Simulation summary

Calculations on Tl4Sm2Li2Na (I4/mmm) with r2SCAN meta-GGA yield a volume of 24.8 Å³ per atom.

With r²SCAN+D4, we obtain for HgAg2GeF8 (P2) a density of 5.95 g/cm³.

With r²SCAN+rVV10, we obtain for Ga2InSe3 (C2/m) a theoretical Kane energy of the transition across the least direct gap of 2.67 eV.

Calculations on GeO2 (I41/amd) with r2SCAN meta-GGA yield a volume of 10.3 Å³ per atom. When GeO2 (P42/mnm) is measured, the volume is 9.21 Å³/atom (diffraction).

With r²SCAN+rVV10, we obtain for CsCl-type TlBr (Pm-3m) a density of 7.68 g/cm³, an energy above competing phases of -204 meV/atom and a cohesive energy of 2.87 eV/atom. Measurements on it find a density of 7.56 g/cm³ (CsCl type) and a cohesive energy of 2.389 eV per atom (CsCl type).

Calculations on Zr2VO9P (Aem2) with r²SCAN, of the electrons alone, at long wavelengths yield a refractive index of 1.932 and a birefringence of 0.183.

Calculations on Tc2Zr (Fd-3m) with r2SCAN meta-GGA yield a states at Fermi level of 1.194 per eV per atom.

With r²SCAN+D4, we obtain for Ga3Rh (Cmcm) a formation energy of -0.32 eV per atom. As measured, Ga3Rh (P42/mnm) has a formation enthalpy of -179 kJ/mol (by direct synthesis calorimetry).

With r2SCAN meta-GGA, we obtain for Ga2Ni6B (Fm-3m) a formation energy of -0.31 eV per atom.

With r2SCAN meta-GGA, we obtain for Nd3YB4O12 (Pm) (remark: 4f moments left out) a net magnetic moment of 0.00 μB per atom.

Calculations on chalcopyrite MnGeAs2 with r2SCAN meta-GGA yield a volume of 23.4 Å³ per atom.

Calculations on Bi12Ru4La (Im-3) with a learned potential, at 300 K with vibrations, on a structure that the potential relaxed and DFT didn't yield a volume at 300 K with vibrations by a learned potential of 26.63 Å³ per atom.